Compound; Space group; Case; Method; Remark; Result; expt.
Pd3V2; #139; -; r2SCAN; -; formation energy -0.26 eV/atom; -
CrTiAs2; #164; -; r2SCAN; -; volume 17.1 Å³/atom; -
Al3Sr3N5; #2; -; HSE06; -; calculated least direct gap 3.55 eV; -
KZn2F6; P-31m; -; r2SCAN; -; volume 15.2 Å³/atom; -
TiTa4S10; P-1; -; r2SCAN; -; volume 20.5 Å³/atom; -
CuGdO2; #166; (01-12)-oriented surface; r²SCAN+U; -; surface energy 0.74 J/m2; -
Sc4Fe3Ga16; P4/mmm; -; r2SCAN; with most of the surface rearranged; "elongation of the equilibrium shape 1.059; flatness of the equilibrium shape 1; mean surface energy of the equilibrium shape 1.14 J/m²; formation energy of a 5 nm particle -0.238 eV per atom; sphericity of the equilibrium shape 0.94"; -
Y2O2Te; #139; -; r²SCAN+rVV10; -; "shear modulus 45 GPa; Young's modulus 116 GPa"; -
ZrScP2; #166; -; r2SCAN; -; volume 18.6 Å³/atom; -
ReMo2In18O36; #147; -; r2SCAN; -; formation energy -1.85 eV/atom; -
BiAgBr4; #13; -; r²SCAN+rVV10; -; bulk modulus 33 GPa; -
Zr3Co; Cmcm; (021) surface; r2SCAN; -; work function 3.19 eV; -
NbNiLiO4; #91; -; HSE06; -; calculated band gap 4.74 eV; -
RhMo2B2; #58; (221)-oriented surface, slab: large; RPBE; -; adsorption energy of CO by RPBE -1.62 eV; -
RuAlO4; #14; -; HSE06; -; calculated least direct gap 1.84 eV; -
CrCaP2O7; #2; -; HSE06; -; magnetic moment 0.00 μB/atom; -
In2Ni3Se2; #166; (0001)-oriented surface, spin-restricted; r2SCAN; -; work function 4.67 eV; -
EuMg2Ag; Cmcm; -; r2SCAN; -; formation energy -0.22 eV/atom; -
Mn2Zr; #166; -; r2SCAN; -; bulk modulus 73 GPa; Mn2Zr (P63/mmc): bulk modulus 150 GPa (powder, high-pressure X-ray diffraction)
AgSc2Ge2; #127; (211)-oriented surface; r2SCAN; -; work function 3.98 eV; -
Al2Fe3Si; #164; (0001)-oriented surface; r2SCAN; -; surface energy 1.91 J/m2; -
VSc6O12; #148; -; HSE06; -; calculated band gap 0.00 eV; -
Al2Hf3N; #213; -; r2SCAN; -; "shear modulus 98 GPa; Young's modulus 244 GPa"; -
W7Ba24TeO48; #225; -; HSE06; -; magnetic moment 0.00 μB/atom; -
Li12Fe4TaO32H4P7; #1; -; r²SCAN+U; -; calculated band gap with spin-orbit coupling 3.48 eV; -
G-phase Ni16Mg6Ge7; -; -; r2SCAN; -; formation energy -0.36 eV/atom; -
BaCs4I6; #167; -; r2SCAN; -; volume 55.2 Å³/atom; -
Y3VCo8; R3m; -; r2SCAN; -; "largest atomic moment 1.88 μB; magnetisation 0.58 T; size of the spin polarisation at Fermi level 27 %"; -
Ni4Sc3Ge4; #71; -; r2SCAN; -; formation energy -0.76 eV/atom; -
Rb2MgMoO10P2; #1; -; r2SCAN; -; formation energy -2.50 eV/atom; -
ThOTe; #129; -; r²SCANh; -; formation energy -2.96 eV/atom; -
CsCl-type InPd; -; -; r2SCAN; -; bulk modulus 134 GPa; -